DFT results

Within PET-OMat-S (machine-learned potential), SnSi4C5 in R3m is found to have a shear modulus (Hill average) of 155.2 GPa, a Young's modulus (Hill average) of 361.2 GPa, an elastic constant C11 of 391.6 GPa, an elastic constant C12 of 86.06 GPa, an elastic constant C13 of 43.68 GPa and an elastic constant C33 of 481.7 GPa.

HfTiV2O8 in Pm was studied in PET-OMat-S (machine-learned potential), where its shear modulus (Hill average) equals 23.89 GPa, its Young's modulus (Hill average) equals 65.06 GPa and its Poisson's ratio (Hill average) equals 0.361.

Y2ScAlN4 in I4/mmm was studied in PET-OMat-S+D3(BJ) (machine-learned potential), where its shear modulus (Hill average) equals 136.4 GPa, its Young's modulus (Hill average) equals 324.9 GPa and its highest zone-centre vibration of the computed cell equals 637.0 cm⁻¹.

Ga5AlSb6 in C222 was studied in PET-OMat-S+D3(BJ) (machine-learned potential), where its shear modulus (Hill average) equals 30.49 GPa and its Young's modulus (Hill average) equals 75.70 GPa.

Mo4S4Se3Te in Pm was studied in PET-OMAD-S+D3(BJ) (machine-learned potential), where its shear modulus (Hill average) equals 47.13 GPa, its Young's modulus (Hill average) equals 116.9 GPa and its Poisson's ratio (Hill average) equals 0.240.

zinc blende MgO was studied in PET-OMat-S (machine-learned potential), where its shear modulus (Hill average) equals 52.72 GPa, its Young's modulus (Hill average) equals 136.9 GPa, its elastic constant C11 equals 150.5 GPa, its elastic constant C12 equals 94.86 GPa and its elastic constant C44 equals 80.76 GPa. In experiments on MgO (Fm-3m), the shear modulus is 131 GPa. In experiments on MgO (cubic, Fm-3m), the Young's modulus is 320 GPa.

Within MACE-MPA-0 (machine-learned potential), ferroelectric LiNbO3 in R3c is found to have a shear modulus (Hill average) of 43.51 GPa, a Young's modulus (Hill average) of 113.1 GPa, an elastic constant C11 of 171.0 GPa, an elastic constant C12 of 58.21 GPa, an elastic constant C13 of 50.80 GPa and an elastic constant C33 of 186.8 GPa. As measured, it has a shear modulus of 68 GPa, a Young's modulus of 170 GPa, a C11 of 203 GPa (single crystal, constant field), a C12 of 53 GPa (single crystal, constant field), a C13 of 75 GPa (single crystal, constant field) and a C33 of 245 GPa (trigonal, single crystal, 298 K).

Within PET-OMAD-S (machine-learned potential), Ti4C3N in Pm-3m is found to have a shear modulus (Hill average) of 167.4 GPa, a Young's modulus (Hill average) of 414.1 GPa, a highest zone-centre vibration of the computed cell of 610.0 cm⁻¹, an energy of mixing from TiN and TiC in the Fm-3m structure of -40.33 meV/atom, a Poisson's ratio (Hill average) of 0.237 and a longitudinal speed of sound in a polycrystal of 9.701 km/s.

Within r²SCAN, CsLiCl2 in P4/nmm is found to have a shear modulus (Hill average) of 8.23 GPa, a Young's modulus (Hill average) of 21.78 GPa, an elastic constant C11 of 34.05 GPa, an elastic constant C12 of 27.84 GPa, an elastic constant C13 of 5.90 GPa and an elastic constant C33 of 39.89 GPa.

Within MACE-MPA-0 (machine-learned potential), La4S5O in Cm is found to have a shear modulus (Hill average) of 21.40 GPa, a Young's modulus (Hill average) of 57.28 GPa, a Poisson's ratio (Hill average) of 0.339, a longitudinal speed of sound in a polycrystal of 4.313 km/s, a transverse speed of sound in a polycrystal of 2.130 km/s and an elastic Debye temperature of 241.0 K.

Cd2HgS2Te in P3m1 was studied in Stillinger-Weber (force field), where its shear modulus (Hill average) equals 25.44 GPa, its Young's modulus (Hill average) equals 66.07 GPa, its elastic constant C11 equals 88.35 GPa, its elastic constant C12 equals 37.34 GPa, its elastic constant C13 equals 35.79 GPa and its elastic constant C33 equals 97.72 GPa.

NaCl-type SnSe was studied in PET-OMAD-S (machine-learned potential), where its shear modulus (Hill average) equals 22.42 GPa, its Young's modulus (Hill average) equals 59.40 GPa, its elastic constant C11 equals 136.3 GPa, its elastic constant C12 equals 16.61 GPa, its elastic constant C44 equals 9.94 GPa and its Poisson's ratio (Hill average) equals 0.325. Experiment gives SnSe (α, Pnma) a shear modulus of 16 GPa, a Young's modulus of 39 GPa and a Poisson's ratio of 0.22.

LiZnPTe3Se in P1 was studied in PET-OMAD-S (machine-learned potential), where its shear modulus (Hill average) equals 9.43 GPa, its Young's modulus (Hill average) equals 24.41 GPa, its highest zone-centre vibration of the computed cell equals 386.8 cm⁻¹, its Poisson's ratio (Hill average) equals 0.294, its longitudinal speed of sound in a polycrystal equals 2.620 km/s and its transverse speed of sound in a polycrystal equals 1.415 km/s.

Sn4S6TeSe in R3m was studied in PBEsol, where its shear modulus (Hill average) equals 22.98 GPa, its Young's modulus (Hill average) equals 57.53 GPa, its highest zone-centre vibration of the computed cell equals 299.3 cm⁻¹, its energy of mixing from Sn2S3Se and Sn2S3Te in the R-3m structure equals 3.340 meV/atom, its Poisson's ratio (Hill average) equals 0.252 and its longitudinal speed of sound in a polycrystal equals 3.764 km/s.

Al3N2P in P3m1 was studied in PET-OMat-S (machine-learned potential), where its shear modulus (Hill average) equals 71.53 GPa, its Young's modulus (Hill average) equals 181.1 GPa, its elastic constant C11 equals 213.6 GPa, its elastic constant C12 equals 71.25 GPa, its elastic constant C13 equals 83.17 GPa and its elastic constant C33 equals 265.8 GPa.

zinc blende InSb in F-43m was studied in PBEsol (remark: doubtful: the k-mesh, or the interpolation on it, may be too coarse), where its shear modulus (Hill average) equals 13.10 GPa, its Young's modulus (Hill average) equals 35.64 GPa, its elastic constant C44 equals 15.39 GPa, its Poisson's ratio (Hill average) equals 0.361, its longitudinal speed of sound in a polycrystal equals 3.258 km/s and its transverse speed of sound in a polycrystal equals 1.521 km/s. In experiments on it, the shear modulus is 22.1 GPa (isotropic average of measured elastic constants), the Young's modulus is 61.9 GPa (zincblende, isotropic polycrystal average), the C44 is 30.2 GPa (cubic ZnS structure), the Poisson's ratio is 0.298 (isotropic average of measured elastic constants), the longitudinal speed of sound is 3.4 km/s and the transverse speed of sound is 1.91 km/s (293 K).